Calculated properties

formula	symmetry	system	experimental value	functional	remark	result
LiFeP	#129	Cu on the Li site (CuLi), Cu doping level: 12.5%	-	DFT-r2SCAN	-	density of states within about 0.4 eV of the Fermi level 0.553 states/eV per atom
Sc$_5$Ta$_5$Ge$_6$	#6	neutral missing Ta atom (VTa) (site 1 of 4), calculated in a cell of 32 atoms	-	r2SCAN+D3(BJ)	-	density of states within about 0.4 eV of the Fermi level 0.565 states/eV per atom
TaNbAl$_6$	#12	Ge on the Al site (GeAl) (next to 8 Al, 2 Nb and 2 Ta), Ge doping level: 8.33%	-	DFT-PBEsol	-	density of states within about 0.4 eV of the Fermi level 0.272 states/eV per atom
covellite cupric sulfide	#194	neutral missing S atom (VS) (5-fold site), calculated in a cell of 36 atoms	-	DFT (LDA)	-	density of states within about 0.4 eV of the Fermi level 0.378 states/eV per atom
ZrTi2N3	C2/m	Hf substituting for Ti, 1 in 10	-	DFT-PBE	-	density of states within about 0.4 eV of the Fermi level 0.424 states/eV per atom
Ta$_4$N$_5$	#87	S on the N site (SN) (5-fold site), 1 of 20 replaced	-	DFT (LDA)	-	density of states within about 0.4 eV of the Fermi level 0.216 states/eV per atom
CSi$_5$	#12	P on the C site (PC), 1 of 6 replaced	-	DFT-PBE	-	density of states within about 0.4 eV of the Fermi level 0.097 states/eV per atom
Pt$_3$NiSi$_4$	#6	-	-	rSCAN	-	density of states within about 0.4 eV of the Fermi level 0.255 states/eV per atom
Ag$_6$InSn	#25	Ge on the In site (GeIn), 1 of 4 replaced	-	r2SCAN+rVV10	-	density of states within about 0.4 eV of the Fermi level 0.278 states/eV per atom
CuZn	#166	-	-	WC	-	density of states within about 0.4 eV of the Fermi level 0.248 states/eV per atom
Si4Ge3C	P-43m	neutral C vacancy, 32-atom cell	-	GFN1-xTB (tight binding)	-	density of states within about 0.4 eV of the Fermi level 0.352 states/eV per atom
WHfS4	Imma	-	-	DFT-r2SCAN	-	density of states within about 0.4 eV of the Fermi level 0.454 states/eV per atom
Ta$_2$Nb$_2$CN$_3$	#156	-	-	RPBE	-	density of states within about 0.4 eV of the Fermi level 0.327 states/eV per atom
Ba2CaOsO6	Fm-3m	Cs substituting for Ba, 1 in 8	-	DFT-PBEsol	not the ground state; doubtful	density of states within about 0.4 eV of the Fermi level 0.455 states/eV per atom; spin polarisation near the Fermi level 40.11 %
ZrTaMo$_2$Si$_8$	#21	-	-	DFT-r2SCAN	-	density of states within about 0.4 eV of the Fermi level 0.311 states/eV per atom
TaCuAl	#38	neutral missing Al atom (VAl) (next to 2 Al, 4 Cu and 6 Ta), calculated in a cell of 36 atoms	-	DFT-PBEsol	-	density of states within about 0.4 eV of the Fermi level 0.688 states/eV per atom
FeAg	#123	-	-	DFT (LDA)	-	density of states within about 0.4 eV of the Fermi level 0.933 states/eV per atom; spin polarisation near the Fermi level -67.78 %; largest spin moment on one atom 2.816 μB
HfTi$_2$N$_3$	#71	neutral missing N atom (VN) (site 1 of 2), calculated in a cell of 30 atoms	-	DFT-PBE	-	density of states within about 0.4 eV of the Fermi level 0.426 states/eV per atom
Nb2RuWO8	P-1	-	-	WC	-	density of states within about 0.4 eV of the Fermi level 0.703 states/eV per atom
Ti$_5$Nb$_2$C$_3$N$_4$	#160	O on the N site (ON) (site 4 of 4), O doping level: 8.33%	-	DFT (LDA)	-	density of states within about 0.4 eV of the Fermi level 0.349 states/eV per atom
cobalt metal	#225	-	Co (cubic close-packed (fcc), nanocrystalline, Fm-3m): ordered moment = 1.8 μB (film, 21.6 nm, for Co, 300 K, SQUID magnetometry)	DFT-PBE	-	density of states within about 0.4 eV of the Fermi level 1.148 states/eV per atom; spin polarisation near the Fermi level -59.24 %; largest spin moment on one atom 1.624 μB
HfZrW$_4$	#216	neutral missing W atom (VW), calculated in a cell of 24 atoms	-	DFT-r2SCAN	-	density of states within about 0.4 eV of the Fermi level 0.684 states/eV per atom
NbRu$_3$O$_8$	#65	neutral missing Ru atom (VRu) (site 2 of 2), calculated in a cell of 24 atoms	-	DFT-PBE	-	density of states within about 0.4 eV of the Fermi level 0.661 states/eV per atom
SnGe	#164	P on the Ge site (PGe), 1 of 18 replaced	-	r2SCAN+SOC	-	density of states within about 0.4 eV of the Fermi level 0.222 states/eV per atom
TaV$_4$Cr	#216	-	-	DFT (LDA)	-	density of states within about 0.4 eV of the Fermi level 0.792 states/eV per atom
Ti3Pt2Pd3Si8	Pm	neutral Si vacancy (next to 3 Pd, 2 Pt, 5 Si and 3 Ti), 32-atom cell	-	DFT-PBEsol	-	density of states within about 0.4 eV of the Fermi level 0.504 states/eV per atom
GeSiCSn	#156	neutral missing Sn atom (VSn), calculated in a cell of 36 atoms	-	DFT-PBEsol	-	density of states within about 0.4 eV of the Fermi level 0.199 states/eV per atom
TiNbN2	P4/mmm	-	-	DFT-PBEsol	-	density of states within about 0.4 eV of the Fermi level 0.459 states/eV per atom
HfTiSe$_2$Te$_2$	#156	neutral Ti-on-Hf antisite (TiHf), calculated in a cell of 24 atoms	-	r2SCAN+D3(BJ)	doubtful	density of states within about 0.4 eV of the Fermi level 0.255 states/eV per atom
TaNbN	#157	neutral missing Ta atom (VTa), calculated in a cell of 27 atoms	-	DFT-PBEsol	-	density of states within about 0.4 eV of the Fermi level 0.390 states/eV per atom
Pt$_2$Al$_3$	#164	neutral missing Al atom (VAl) (11-fold site), calculated in a cell of 30 atoms	-	DFT-PBEsol	-	density of states within about 0.4 eV of the Fermi level 0.264 states/eV per atom
bismuth oxytelluride	#69	-	-	DFT-PBEsol	-	density of states within about 0.4 eV of the Fermi level 0.054 states/eV per atom; highest zone-centre vibration of the computed cell 433.0 cm⁻¹